formula; space group; system; lab value; method; remark; top optical phonon [cm⁻¹]
2H-WSe2; P63/mmc; -0.8% uniaxial strain along [1-100]; unstrained WSe2 (P63/mmc): highest zone-centre phonon = 310 cm⁻¹ (resonant Raman scattering); PBE+D3(BJ); without LO-TO splitting; 308
B20 cobalt monosilicide; -; (001) biaxial strain, ε = +2.4%; unstrained CoSi (B20 cubic, P213): highest zone-centre phonon = 423.4 cm⁻¹ (single crystal, 40 K, inelastic neutron scattering); PBEsol; without LO-TO splitting; 431
Hf2TaC2N; #164; -; -; MACE-MPA-0 (machine-learned potential); without LO-TO splitting; 593
KBiNb2O6; Amm2; -; -; SevenNet-l3i5 (machine-learned potential); without LO-TO splitting; 540
SnSiO4; P21; -; -; rigid-ion Morse (force field); "doubtful: it relaxed to a cell whose proportions differ from the given one's by over 8%; without LO-TO splitting"; 1019
Y2ZrO5; C2/c; -; -; MACE-MPA-0+D3(BJ) (machine-learned potential); without LO-TO splitting; 666
CdPbO2; #99; -; -; r2SCAN+rVV10; without LO-TO splitting; 492
ordered Ge0.5Si0.5O2; #65; -; -; PBEsol; without LO-TO splitting; 879
ordered Ge0.5Sn0.5O2; #65; -; -; PBEsol; without LO-TO splitting; 773
zirconium nickel stannide half-Heusler; -; (001) biaxial strain, ε = +2%; -; LDA; without LO-TO splitting; 224
CaOsS3; I4/mcm; -; -; MACE-MPA-0 (machine-learned potential); without LO-TO splitting; 439
W2MoO9; Cmmm; -; -; PET-OMat-S (machine-learned potential); without LO-TO splitting; 935
In3GaSe3S; P3m1; -; -; PET-OMat-S+D3(BJ) (machine-learned potential); without LO-TO splitting; 269
tungsten digermanide (WGe2); #139; (100) biaxial strain, ε = +1%; -; CHGNet 0.3.0 (machine-learned potential); without LO-TO splitting; 183
hafnium(IV) selenide (HfSe2); -; 2D form, uniaxial strain of +2.4% in the sheet plane, transverse to the shortest primitive vector, no Poisson relaxation; -; MACE-MPA-0 (machine-learned potential); without LO-TO splitting; 203
RhIr5Al6; #123; -; -; MACE-MPA-0 (machine-learned potential); without LO-TO splitting; 402
B2NAs; #115; (110) biaxial strain, ε = -0.5%; -; PBEsol; without LO-TO splitting; 841
gallium monophosphide (GaP); -; in the unit cell of GaAs; unstrained GaP (zinc blende, F-43m): highest zone-centre phonon = 367 cm⁻¹ (Raman spectroscopy); PBEsol; without LO-TO splitting; 306
Ga2PN; P-4m2; -; -; PBE; without LO-TO splitting; 478
trimagnesium diphosphide (Mg3P2); #164; -; -; PBEsol; without LO-TO splitting; 339
tin antimonide (SnSb); #191; at 3 GPa; -; r2SCAN; without LO-TO splitting; 147
Cu2O; Pn-3m; +1.5% uniaxial strain along [110]; unstrained Cu2O (Pn-3m): highest zone-centre phonon = 79 meV, or 637 cm⁻¹ (Γ4- (Γ15-) mode); PBE; without LO-TO splitting; 607
rocksalt yttrium monoarsenide; #225; at 3 GPa; -; PBE; without LO-TO splitting; 192
titanium(III) nitride (TiN); -; uniaxial strain ε = -0.75% along [110]; -; PET-OMAD-S (machine-learned potential); without LO-TO splitting; 540
hafnium germanate (HfGeO4); #65; -; -; PBE; without LO-TO splitting; 774
half-Heusler MnPtSb; -; -; -; PBE; without LO-TO splitting; 168
ordered CoCl1.5Br1.5; -; 2D form; -; PET-OMat-S (machine-learned potential); without LO-TO splitting; 329
Al3AsBi2; #156; in the unit cell of Al3AsSb2; -; PBEsol; without LO-TO splitting; 364
boron antimonide (BSb); -; 2D form; -; PET-OMat-S (machine-learned potential); without LO-TO splitting; 695
cubic indium mononitride; -; (001) biaxial strain, ε = -2.4%; InN (F-43m): highest zone-centre phonon = 457 cm⁻¹ (film, Raman scattering); PBEsol; without LO-TO splitting; 486
ordered Cd0.25Hg0.75S0.25Te0.75; #25; uniaxial strain ε = +1.5% along [100]; -; Stillinger-Weber (force field); without LO-TO splitting; 324
CaZn2Si2; #129; -; -; PET-OMAD-S (machine-learned potential); without LO-TO splitting; 391